Computed values

tetragonal Y2Pd2Pb in #127 by PET-OMat-S (machine-learned potential) -> cell volume per atom 23 Å^3/atom; vs expt.: volume 21.95 Å³/atom (diffraction)
rhombohedral NaNbN2 in #166, [1-100] axis strained uniaxially by -1% by r²SCAN -> cell volume per atom 12 Å^3/atom